Crystal, Symmetry, Functional, Volume [Å³/atom], expt.
tetragonal SrTiO3, I4/mcm, CHGNet 0.3.0 (machine-learned potential), 12.3, volume = 11.84 Å³/atom (diffraction)
orthorhombic IrPd2, "Cmmm, no. 65", DFT-PBE, 15.0, -
W7Ta, P-4m2, EAM (force field), 16.8, -
tetragonal Ag6Cr2O8BrCl, "P4mm, no. 99", PET-MAD-S 1.6 (machine-learned potential), 16.2, -
monoclinic BiSbTe3, "C2/m, no. 12", vdW-DF-C09, 33.4, -
orthorhombic ordered InP0.25As0.75, "Pmm2, no. 25", GFN1-xTB (tight binding), 27.7, -
Zr4PtPd3Si2Ge2, Pm, PET-OMat-S (machine-learned potential), 17.0, -
monoclinic ordered Na2Se2.5S0.5, "Cm, no. 8", DFT (LDA), 22.6, -